DFT results

We ran TM on MnN in I4/mmm (under biaxial strain of +2% in the (001) plane, other dimensions fixed) and found that its magnetic moment is 0.00 μB per atom.
When CsTlNaYCl<sub>6</sub> in F-43m is calculated with DFT (r2SCAN), the mean atomic volume is 30.0 Å³/atom.
We ran DFT (PBEsol) on BaTiRuO<sub>6</sub> in P-31m (at p = 3 GPa) and found that its mean atomic volume is 13.9 Å³/atom.
We ran HSEsol on SrAl<sub>2</sub>O<sub>4</sub> in P2<sub>1</sub>/m and found that its computed E<sub>gap</sub> is 6.28 eV. Experimentally, SrAl2O4 (P21) has an optical gap of 6.5 eV (onset of fundamental absorption in VUV spectra).
We ran DFT (r2SCAN) on W<sub>4</sub>Ni in I4/m (biaxially strained by -3% in the (001) plane) and found that its out-of-plane strain normal to (001) is 4.186 %.
When TiSnPtS<sub>6</sub> in P3m1 (biaxially strained by +0.8% in the (0001) plane) is calculated with r2SCAN+rVV10, the mean atomic volume is 20.7 Å³/atom.
When PtAl<sub>4</sub>Pb in P4/mmm is calculated with PET-OMat-S (machine-learned potential) (remark: doubtful: it relaxed to a cell whose proportions differ from the given one's by over 8%), the mean atomic volume is 21.3 Å³/atom.
When HfSi<sub>4</sub>C<sub>4</sub>Sn in Cm is calculated with DFT (r2SCAN) (remark: doubtful: it includes the strain energy of another functional's geometry), the formation energy is 0.13 eV per atom.
When FePtNi4 in C2/m is calculated with DFT (PBEsol), the mean atomic volume is 11.4 Å³/atom.
We ran PBEsol+U on NpI<sub>3</sub> in P6<sub>3</sub>/m (remark: not the ground state) and found that its hole effective mass m<sub>h</sub>* harmonically averaged over directions is 0.608 m0 and its highest spin moment of any atom is 4.066 μB.
When C10H22 in P-1 (at 1 GPa) is calculated with r2SCAN+D3(BJ), the m<sub>e</sub>* is 0.79 m0.
When Sn2ReS3Se3 in #8 is calculated with OFR2, the density of states N(E) averaged over approximately E<sub>F</sub> ± 0.2 eV is 0.204 states/eV per atom.
We ran DFT (PBEsol) on HgRu<sub>2</sub>P in Cmcm and found that its mean atomic volume is 15.2 Å³/atom.
We ran OFR2 on Co<sub>2</sub>B in I4/mcm (remark: doubtful: it includes the strain energy of another functional's geometry) and found that its formation energy is -0.26 eV per atom.
We ran DFT (r2SCAN) on Y2ZrIr3 in P4/mmm (-2% biaxial strain in the (001) plane) (remark: doubtful) and found that its density of states N(E) averaged over approximately E<sub>F</sub> ± 0.2 eV is 0.348 states/eV per atom and its strain-induced change in total energy is 13.17 meV/atom.
When AgAlSiTe<sub>4</sub> in I-4 (uniaxially strained by +2.4% along [001], zero transverse strain) is calculated with DFT (PBEsol), the m<sub>e</sub>* is 0.41 m0.
We ran r2SCAN+rVV10 on C8H4N2S2 in P21/c (at 2 GPa) and found that its mean atomic volume is 10.2 Å³/atom. As measured, C8H4N2S2 (P21/c) at ambient pressure has a volume of 11.69 Å³/atom (153 K, diffraction).
When Sc<sub>2</sub>FeGaC in P4/mmm is calculated with optB86b-vdW, the density of states N(E) averaged over approximately E<sub>F</sub> ± 0.2 eV is 0.635 states/eV per atom.
We ran rVV10 on Mn<sub>2</sub>CoGe in P4/mmm (biaxially strained by -3% in the (001) plane) and found that its mean atomic volume is 11.9 Å³/atom.
When Ti2CoNi2Si4 in P-3m1 is calculated with WC (remark: doubtful: it includes the strain energy of another functional's geometry), the formation energy is -0.59 eV per atom.
We ran HSEsol on Al<sub>3</sub>VC<sub>2</sub>P<sub>2</sub> in P-3m1 and found that its mean atomic volume is 11.6 Å³/atom.
We ran DFT (PBEsol) on A15 Cr<sub>3</sub>Pt (biaxially strained by +2.25% in the (111) plane) and found that its mean atomic volume is 12.5 Å³/atom. In experiments on unstrained Cr3Pt (Pm-3n), the volume is 13.03 Å³/atom (diffraction).
When In<sub>2</sub>GaAlN<sub>4</sub> in Amm2 (uniaxially strained by +1% along [100], zero transverse strain) is calculated with hybrid DFT (HSE06), the mean NN distance is 1.989 Å, the minimum first-shell coordination distance d<sub>min</sub> of Ga is 1.971 Å and the first-shell Ga bond distance (max.) is 1.980 Å.
When La<sub>2</sub>RhNiB<sub>2</sub>N<sub>2</sub> in P-4m2 is calculated with SCAN, the density of states N(E) averaged over approximately E<sub>F</sub> ± 0.2 eV is 0.273 states/eV per atom.